With r²SCAN0, we obtain for scandium aluminate perovskite a calculated lowest direct bandgap of 7.97 eV, a crystallographic density D_x of 4.37 g/cm³ and an energy above the lowest-energy combination of other phases of 15 meV per atom. When it is measured, the density is 4.28 g/cm³ (perovskite).
Calculations on indium monoxide (InO) (I4/mmm, No. 139) with HSE06 hybrid DFT yield a calculated lowest direct bandgap of 1.64 eV and a calculated band gap including spin-orbit coupling of 1.64 eV.
With HSE06 hybrid DFT, we obtain for tetragonal yttrium pyrogermanate a calculated lowest direct bandgap of 5.83 eV and a calculated band gap including spin-orbit coupling of 5.82 eV.
Calculations on Ba2YTaO6 (I4/m) with HSE06 hybrid DFT yield a calculated lowest direct bandgap of 5.08 eV and a calculated band gap including spin-orbit coupling of 5.02 eV. When Ba2YTaO6 (Fm-3m) is measured, the band gap is 4.6 eV (powder, diffuse reflectance).
With HSE06 hybrid DFT, we obtain for zinc-blende cadmium selenide a calculated lowest direct bandgap of 1.52 eV and a calculated band gap including spin-orbit coupling of 1.39 eV. Measurements on CdSe (F-43m) find a band gap of 1.7 eV (zincblende, 300 K).
Calculations on LaSF (P4/nmm) with r²SCAN+rVV10 yield a calculated lowest direct bandgap of 1.82 eV. Experimentally, it has a band gap of 2.71 eV (powder, diffuse reflectance).
Calculations on zinc-blende cadmium sulfide with HSE06 hybrid DFT yield a calculated lowest direct bandgap of 2.14 eV. In experiments on CdS (F-43m), the band gap is 2.42 eV (sphalerite, 298 K).
With HSE06 hybrid DFT, we obtain for SrWN3 (P1, No. 1) a calculated lowest direct bandgap of 2.22 eV.
With HSE06 hybrid DFT, we obtain for orthorhombic zinc tin nitride (Pna21, No. 33) a calculated lowest direct bandgap of 1.34 eV and a calculated band gap including spin-orbit coupling of 1.34 eV.
With HSE06 hybrid DFT, we obtain for Ga4SnO8 (C2/m) a calculated lowest direct bandgap of 4.09 eV.
Calculations on Sn4GeTe4Se (R3m) with HSE06 hybrid DFT yield a calculated lowest direct bandgap of 0.45 eV and a calculated band gap including spin-orbit coupling of 0.17 eV.
With HSE06 hybrid DFT, we obtain for CaZn2P2 (P-3m1) a calculated lowest direct bandgap of 1.94 eV.